| Crystal | Space group | System | Functional | Remark | Calculated Eg [eV] | measured |
|---|---|---|---|---|---|---|
| Ag2Al | C2/c | (100) surface, 3.5 Å film | HSE | - | 0.0 | - |
| (10-11)-oriented cubic V surface | Im-3m, no. 229 | 10.2-Å-thick slab | r²SCAN | - | 0.0 | bulk V (Im-3m): band gap = 0 eV (a metal, no gap) |
| HfSiTa | - | (100)-oriented slab, ca. 11 Å thick, in the ordered crystal's own setting, outermost Ta sites occupied by Mo | HSE | - | 0.0 | - |
| Mo3WS8 | Imm2 | - | evGW0@r2SCAN | - | 1.4 | - |
| (1 1 0)-oriented tetragonal RhTa4 surface | I4/m, no. 87 | 5.0-Å-thick slab | HSE12+SOC | - | 0.0 | - |
| (0 1 0)-oriented monoclinic BaCuScSe3 surface | P21/m, no. 11 | 8.0-Å-thick slab | AM05 | - | 1.7 | - |
| Ta3Co2Cu | P4/mmm | - | HSE12s | - | 0.0 | - |
| (1 0 1)-oriented tetragonal InNb5 surface | P4/mmm, no. 123 | 9.6-Å-thick slab | TASK | - | 0.0 | - |
| orthorhombic Co5MnNiPd | Amm2, no. 38 | - | r²SCAN | - | 0.0 | - |
| monoclinic Al3InN8Si2Zn2 | C2, no. 5 | - | HSE | - | 4.1 | - |
| (1 1 0)-oriented cubic CrMoV2 surface | Fm-3m, no. 225 | 8.4-Å-thick slab | LDA | - | 0.0 | - |
| monoclinic PtSe3TaTe | Cm, no. 8 | atomically thin sheet, layer number N = 1 | rev-vdW-DF2 | - | 0.0 | - |
| CuLa2NiO6 | - | (11-20)-oriented slab, approx. thickness 11 Å, N instead of the outermost O | r²SCAN | doubtful | 0.0 | - |
| (1 0 0)-oriented tetragonal Co2CsS2 surface | I4/mmm, no. 139 | 3.7-Å-thick slab | r²SCAN | - | 0.0 | - |
| monoclinic CdNbO6Ta | Cm, no. 8 | - | MS-PBEl | - | 3.9 | - |
| monoclinic C6Hf3N2V4Zr | Pm, no. 6 | - | HSE | - | 0.0 | - |
| tetragonal BaGa6In2Sr | P4mm, no. 99 | - | GGA-PBEsol | - | 0.0 | - |
| tetragonal Hf2Si2Ti | P4/mbm, no. 127 | - | optB88-vdW | - | 0.0 | - |
| (1 0 0)-oriented orthorhombic Ag2Se3Si surface | Cmc21, no. 36 | 6.0-Å-thick slab | HSE | - | 2.4 | - |
| tetragonal Al5CuIr4 | P4/mmm, no. 123 | - | r²SCAN | - | 0.0 | - |
| trigonal AlGa2Pd2 | P-3m1, no. 164 | - | HSE | - | 0.0 | - |
| (1 0 0)-oriented orthorhombic CsHO surface | Pnma, no. 62 | 11.0-Å-thick slab | HISS+SOC | - | 4.5 | - |
| tetragonal AsS4Sc | I-4, no. 82 | - | HSE | - | 2.3 | - |
| (1 0 0)-oriented monoclinic Fe2MnNi3 surface | C2/m, no. 12 | 11.1-Å-thick slab | r2SCAN+rVV10 | - | 0.0 | - |